{"formula": "Cd3S2Se", "sg": "P-3m1", "case": "Bi substituting for S, 5.56% Bi", "xc": "r2SCAN", "cell length a [Å]": 3.943, "c-axis lattice parameter [Å]": 9.593, "average distance from the impurity site to the 6 nearest atoms [Å]": 2.927, "change in cell volume per atom [%]": 1.735}
{"formula": "tungstenite (tungsten disulfide)", "sg": "P6₃/mmc, hexagonal", "xc": "HSE06@PBE", "theoretical VBM–CBM gap [eV]": 1.5, "expt.": "band gap 1.4 eV (layered van der Waals crystal, 300 K, ionic liquid-gated ambipolar transistor transfer curves)"}
{"formula": "trigonal AgCuAl₃(11-20) surface", "sg": "P3m1, trigonal", "case": "8.4 Å slab", "xc": "PBE+D3(BJ)", "work function φ [eV]": 4.6}
{"formula": "orthorhombic ZrTiSe₂S₂", "sg": "Cmmm, orthorhombic", "xc": "PBEsol", "remark": "doubtful: the cell and its end members may not have kept one structure", "energy of mixing ΔE_mix (reference states: ZrTiS₄ and ZrTiSe₄, both in space group Cmmm) [meV per atom]": 6.346}
{"formula": "monoclinic Sb₄Se₃STe₂", "sg": "Pm, monoclinic", "xc": "PET-OMat-S+D3(BJ) (machine-learned potential)", "mean atomic volume [Å3/atom]": 28}
{"formula": "rhombohedral PbZnS₂", "sg": "R3m, rhombohedral", "xc": "GLLB-SC", "orientationally averaged effective hole mass (harmonic average) [m₀]": 0.749}
{"formula": "orthorhombic Sn₃ZnO₄", "sg": "Pmm2, orthorhombic", "case": "two-dimensional crystal, 2-layer slab", "xc": "r2SCAN+D3(BJ)-ATM", "remark": "doubtful", "valence band maximum below the vacuum level [eV]": 5.0}
{"formula": "orthorhombic Mg₃Ag", "sg": "Immm, orthorhombic", "xc": "MACE-MPA-0 (machine-learned potential)", "mean atomic volume [Å3/atom]": 20}